compound, space group, case, method, remark, result, experimental value
AuKCs2F6, "Fm-3m, no. 225", lattice parameters set to Cs2KCuF6 values, DFT (r2SCAN), -, nearest-neighbor distance averaged over all atoms 2.335 Å; average distance from the Au site to its 6 nearest neighbors 2.091 Å, -
Zn2CdSe3, "Imm2, no. 44", -, DFT (LDA), -, mean atomic volume 23.4 A^3/atom, -
LiPt2Y, "I4/mmm, no. 139", -, hybrid DFT (HSE06), -, computed band gap 0.00 eV, -
CdHg2Zn2S5, R3m, -, DFT (r2SCAN), -, lowest ω_opt(Γ) (< 0 if imaginary) 20.56 1/cm; in-plane (⊥ c) lattice thermal conductivity at 300 K 1.896 W/m·K, -
Tl2KNaBr4, "Cmmm, no. 65", -, DFT (PBEsol), -, compression modulus 20 GPa, -
ordered HfS1.5Se0.5, "C2/m, no. 12", -, r²SCAN+D3(BJ)-ATM, -, mean atomic volume 23.9 A^3/atom, -
La3TeS2, P-3m1, -, hybrid DFT (HSE06), -, compression modulus 75 GPa, -
Ga2AgMo, "P4/mmm, no. 123", -, SCAN, doubtful, Fermi velocity averaged over the Fermi surface 4.311 10⁵ m/s, -
CuRhAgSi, "F-43m, no. 216", -, r²SCAN+SOC, -, computed band gap 0.00 eV, -
SnZr3, "P63/mmc, no. 194", -, DFT (r2SCAN), -, mean atomic volume 22.3 A^3/atom, SnZr3 (Pm-3n): volume = 22.31 Å³/atom (diffraction)
strontium carbonate, "Imm2, no. 44", -, r²SCAN+D3(BJ), -, formation energy from the elements -2.45 eV per atom, SrCO3 (Pnma): formation enthalpy = -1220.1 kJ/mol (298 K)
rhombohedral nickel(III) fluoride, "R-3c, no. 167", -, HSE12s, -, net magnetization 0.25 μ_B/atom, -